First-principles data

crystal, space group, system, observed, method, remark, computed lowest direct band-gap energy E_dir [eV]
AlBN2, "P3m1, #156", -, -, WC, -, 4.746
GaAl2N3, "P3m1, #156", -, "GaAl2N3 (alloy, P63mc): band gap = 4.87 eV (film, optical transmittance and reflectance)", SCAN, -, 3.434
wurtzite CdTe, P63mc, -0.5% uniaxial strain along [1-100], "CdTe (wurtzite, P63mc): band gap = 1.53 eV (nanostructure, micro-photoluminescence)", PBE0@PBE, -, 2.228
zinc-blende BP, F-43m, -1.5% uniaxial strain along [111], "BP (F-43m): smallest direct gap = 4.25 eV (film, photo- and electroreflectance)", r²SCAN, -, 3.430
PbGe2SiO8, Pmmm, -, -, PBE, doubtful: the gap is so narrow that the bands may be crossed or inverted, 0.126
ScInO3, R3c, +2.4% biaxial strain in the (0001) plane, -, PBEsol, -, 2.704
HfZr3O8, "Amm2, #38", "under biaxial strain of -3% in the (001) plane, other dimensions fixed", -, HSE06@PBE, -, 6.466
quartz (SiO2), "P3221, #154", -, "SiO2 (P42/mnm): optical gap = 8.75 eV (single crystal, 290 K, optical absorption threshold)", HSE06, -, 7.879
La2LuAl3O9, "P-3m1, #164", -, -, r²SCAN, -, 4.147
1T-HfS2, P-3m1, -, -, PBE0@PBE, -, 3.475
AgNaBeF4, P63, -, -, HSE06@PBE, -, 4.607
CaHgC2O6, R-3, -, -, PBEsol, -, 3.011